First-principles data

When Rb$_2$Be$_3$TeSe$_3$ (#9) is calculated with HSEsol, the formation energy is -0.99 eV per atom. We ran r²SCAN+U+rVV10 on NiCrBr$_4$ (#7) and found that its formation energy is -0.79 eV per atom. We ran PBEsol on Ba3La2Cu4O10 (I4mm) (remark: the magnetic order is undecided) and found that its net magnetic moment is 0.03 μB per atom. We ran PBE on NaYS$_2$ (#166) (compare: mixture) and found that its volume in PBE is 22.97 Å³ per atom and its formation energy in PBE is -1.879 eV per atom. As measured, NaYS2 (R-3m) has a volume of 22.49 Å³/atom (302 K, diffraction). When VBO$_3$ (#62) is calculated with PBE, the volume is 9.4 Å³ per atom. In the lab, VBO3 (R-3c) shows a volume of 8.64 Å³/atom (diffraction). We ran r²SCAN+rVV10 on LiOsWO$_6$ (#102) and found that its computed band gap is 0.80 eV. We ran r²SCAN on BaCaTiO4 (I-4) and found that its net magnetic moment is 0.00 μB per atom. When CrVCl$_4$ (#15) is calculated with r²SCAN+U+rVV10, the largest atomic moment is 3.41 μB, the magnetisation is 0.00 T and the lead of parallel spins over the best other order is -64 meV per magnetic atom. When CsTiCl$_4$ (#63) is calculated with r²SCAN linear response, Monte Carlo, the Néel temperature by linear response is 41 K. When Rb$_2$Pb$_2$O$_3$ (#166) is calculated with DD-r²SCANH with spin-orbit coupling, the computed band gap is 2.40 eV. When Co3Hf2F15 (P2/m) is calculated with r²SCAN+U, the volume is 16.5 Å³ per atom. When W$_3$Ir (#223) is calculated with PBE, the formation energy is -0.02 eV per atom. When PdTeCl (#12) is calculated with HSE06, the computed least direct gap is 1.95 eV. When UZr$_2$ (#187) is calculated with r²SCAN, the volume is 23.1 Å³ per atom. When LiPbBr3 (Cmcm) is calculated with r²SCAN, the density is 5.65 g/cm³, the energy above competing phases is 8 meV/atom and the cohesive energy is 3.01 eV/atom. When AlOBr (#29) is calculated with HSE06, the computed band gap is 4.39 eV. When Fe5Ti3O14 (Cm) is calculated with r²SCAN+U, the formation energy is -2.26 eV per atom. When RbNaS$_3$ (#36) is calculated with HSE06, the computed band gap is 2.37 eV. We ran r²SCAN on LaScO$_3$ (#167) and found that its net magnetic moment is 0.00 μB per atom. We ran r²SCAN+rVV10 on VI2 (Pbcn) and found that its net magnetic moment is 1.00 μB per atom. When SrAcCo$_2$O$_6$ (#119) is calculated with r²SCAN, the largest atomic moment is 2.66 μB, the magnetisation is 0.51 T and the lead of parallel spins over the best other order is 2 meV per magnetic atom. We ran r²SCAN+rVV10 on BiCmBr$_6$ (#11) and found that its computed least direct gap is 2.94 eV. When CoO(OH) (#31) is calculated with r²SCAN+rVV10, the static dielectric constant is 13.5. When CrCuGa (#194) is calculated with r²SCAN, the bulk modulus is 117 GPa.